First-principles data

Ba$_2$ZrSnO$_6$ (barium zirconium tin oxide) in Fm$\bar{3}$m, at 6 GPa | HSE | computed smallest direct gap 6.371 eV [expt.: BaZr0.5Sn0.5O3 (alloy, Pm-3m) at ambient pressure: band gap = 4.2 eV (UV-vis diffuse reflectance at room temperature)]
Cr$_2$InB$_2$ (chromium indium boride) in Cmmm | SevenNet-l3i5 (machine-learned potential) | volume per atom 11 Å3/atom
Hg$_2$Te$_2$Se$_3$S in Cm | HSE06+D3 | crystallographic density D$_x$ 7.035 g/cm3 | mean NN distance 2.537 Å | a 14.35 Å | length of lattice vector b 3.922 Å | cell length c 7.974 Å | β (conventional cell) 103.3 degrees
Mg$_2$PdO$_4$ (magnesium palladium oxide) in Cmmm | PBEsol+DMFT | computed bandgap energy 2.4 eV
SrCd$_2$O$_3$ (strontium cadmium oxide) in Immm | r²SCAN | hole conductivity effective mass (directional harmonic mean) 1.094 m_0
Li$_3$ReO$_4$ (lithium rhenium oxide) in I$\bar{4}$2m, at 10 GPa | GW (G₀W₀@r2SCAN) | computed smallest direct gap 2.001 eV
AgZr$_2$Al intermetallic in P4/mmm | DFT-LDA (remark: without LO-TO splitting) | ω$_{max}$(Γ) 307 1/cm
Ba$_3$Au$_2$Zn$_2$As$_4$ (barium gold zinc arsenide) in P$\bar{3}$m1, -1.5% uniaxial strain parallel to [1$\bar{1}$00] | r²SCAN | strain energy 1.524 meV/atom | tension-positive uniaxial stress -1.355 GPa
Sc$_4$Y$_3$N$_7$ (scandium yttrium nitride) in R3m | GGA-PBEsol | formation energy per atom -1.9 eV atom⁻¹
MgSiPSb in I2$_1$2$_1$2$_1$ | BEEF-vdW | effective mass of electrons 0.20 m_0
cubic perovskite BaMoO$_3$, -0.5% uniaxial strain parallel to [001] | r²SCAN | volume per atom 13 Å3/atom
Fe$_2$Co$_2$NiPt$_3$ intermetallic in Fmmm | PET-OMat-S (machine-learned potential) | formation energy per atom -0.2 eV atom⁻¹
Na4AuI2Cl in P2/m | GGA-PBEsol | formation energy per atom -1.1 eV atom⁻¹
Ba2InO3F in P4/nmm, -2% biaxial strain in the (001) plane | GGA-PBEsol | lowest optical-branch frequency at the BZ center (negative for an imaginary mode) 41.15 1/cm | one-third of the trace of the high-frequency dielectric tensor 3.937 | directionally averaged long-wavelength refractive index 1.984 | extraordinary minus ordinary refractive index -0.047
La2Au2S5O in P1 | optB88-vdW | volume per atom 23 Å3/atom
Sr$_2$H$_3$Br in P$\bar{3}$m1, at the lattice parameters of Ba$_2$H$_3$Br | GGA-PBEsol | static k value 25
ZrIrSb (zirconium iridium antimonide) in F$\bar{4}$3m | DFT-LDA | lowest optical-branch frequency at the BZ center (negative for an imaginary mode) 181.8 1/cm
RuCoAl in Cmcm, -0.8% biaxial strain in the (001) plane | HSE12 | volume per atom 13 Å3/atom
PdCu$_6$Ge (palladium copper germanide) in P$\bar{6}$m2 | r2SCAN+rVV10 | computed bandgap energy 0.0 eV
Y2Ag2TeSe3 in Cm | WC (remark: doubtful: it includes the strain energy of another functional's geometry) | formation energy per atom -1.1 eV atom⁻¹
CuAgAl$_2$C$_2$O$_2$Cl$_8$ in P1 | r2SCAN+D3(BJ) | lowest optical-branch frequency at the BZ center (negative for an imaginary mode) 28.41 1/cm
Li$_2$LaYSe$_4$ (lithium lanthanum yttrium selenide) in P2/m | r²SCAN | lowest optical-branch frequency at the BZ center (negative for an imaginary mode) 46.01 1/cm | one-third of the trace of the high-frequency dielectric tensor 5.991 | directionally averaged long-wavelength refractive index 2.448
InGa$_4$BP$_6$ in P3m1 | GGA-PBEsol | lowest optical-branch frequency at the BZ center (negative for an imaginary mode) 43.72 1/cm | average lattice thermal conductivity at 300 K 9.840 W/m·K | basal-plane (⊥ c) lattice thermal conductivity at T = 300 K 10.86 W/m·K | directionally averaged lattice thermal conductivity at 300 K without isotope scattering 10.06 W/m·K
antiperovskite La$_3$InO | DFT-LDA | DOS near E$_F$ (about ±0.2 eV) 0.655 states/eV per atom